First-principles data

formula & symmetry & case & functional & remark & formation energy [eV per atom] & experiment \\
\hline
Bi2Sb2Se3Te3 & C2/m & sheet, 1 layer & PBE+D3 & - & -0.19 & - \\
MnFe₂Ni & No. 47 & - & PET-OMat-S (machine-learned potential) & - & 0.02 & - \\
ZrWTe8 & P422 & - & PET-OMat-S (machine-learned potential) & - & -0.28 & - \\
Nb₄CN & No. 11 & - & PET-OMAD-S (machine-learned potential) & - & -0.75 & - \\
Ti₃MoN₂ & No. 44 & - & PBEsol & - & -1.23 & - \\
WGe₂ & No. 139 & - & r²SCAN+rVV10 & doubtful: it includes the strain energy of another functional's geometry & 0.10 & - \\
Al7InP3As2Sb3 & Pm & - & r2SCAN & - & -0.44 & - \\
SnSi₄C₃Ge₂ & No. 156 & - & PBE+D3(BJ) & doubtful: it includes the strain energy of another functional's geometry & 0.36 & - \\
Bi₂Sb₂STe₅ & No. 6 & - & PBE+D3(BJ) & - & -0.19 & - \\
Si₂CN₄ & No. 41 & - & PBEsol & doubtful & -0.77 & - \\
Al₃N₂P & No. 156 & - & SevenNet-0 (machine-learned potential) & - & -0.90 & - \\
Sn₄S₅TeSe₂ & No. 8 & - & LDA & - & -0.41 & - \\
ScAlN2 & Pmmn & - & r2SCAN & doubtful: it includes the strain energy of another functional's geometry & -1.75 & - \\
In₂GaAsP₂ & No. 9 & - & AM05 & doubtful: it includes the strain energy of another functional's geometry & -0.25 & - \\
CoGa₃ & No. 136 & - & PBE & - & -0.27 & formation enthalpy = -118 kJ/mol (give or take 0.023, by high-temperature direct synthesis calorimetry) \\
CoCu₂ & No. 164 & - & revPBE & - & 0.11 & - \\
ordered Bi₂S₁.₅Te₁.₅ & No. 12 & isolated sheet, 1L & PET-OMAD-S+D3(BJ) (machine-learned potential) & - & -0.21 & - \\
MoWGe₂Si₂ & No. 109 & - & r²SCAN+SOC & doubtful: it includes the strain energy of another functional's geometry & -0.15 & - \\
PdAu & No. 166 & - & SevenNet-0 (machine-learned potential) & - & -0.04 & - \\
SnGeSSe3 & Pm & sheet, 1 layer & PET-MAD-S 1.6+D3(BJ) (machine-learned potential) & - & -0.24 & - \\
PtNiSi & No. 216 & - & PBEsol & - & -0.63 & - \\
Mn₃Cu₃Sn₂ & No. 38 & - & AM05 & doubtful: it includes the strain energy of another functional's geometry & 0.13 & - \\
ordered Mg₀.₅Zn₀.₅Se & No. 186 & - & rVV10 & doubtful: it includes the strain energy of another functional's geometry & -0.95 & - \\
GaAs & - & - & PET-OMAD-S+D3(BJ) (machine-learned potential) & - & -0.27 & formation enthalpy = -74 kJ/mol (zincblende) \\
CuPt-ordered In₀.₅Ga₀.₅Sb & - & - & PBEsol & - & -0.09 & - \\
MnSnO₃ & No. 161 & - & PBE & not the ground state & -1.50 & - \\
LaScTaNbO₈ & No. 8 & - & r2SCAN & doubtful: it includes the strain energy of another functional's geometry & -3.34 & - \\
orthorhombic CsPbBr₃ & - & - & MS2 & doubtful: it includes the strain energy of another functional's geometry & -1.41 & - \\
Y₄Sc₂AlInN₈ & No. 1 & - & MACE-MPA-0 (machine-learned potential) & - & -1.38 & - \\
alpha-SnSe & Pnma & sheet, 1 layer & PBE & doubtful: it includes the strain energy of another functional's geometry & -0.38 & - \\
PdAs₂ & No. 15 & - & WC & doubtful: it includes the strain energy of another functional's geometry & -0.27 & - \\
α-NaS & No. 189 & - & PET-OMAD-S+D3(BJ) (machine-learned potential) & - & -0.97 & formation enthalpy = -48.1 kcal/mol (298 K) \\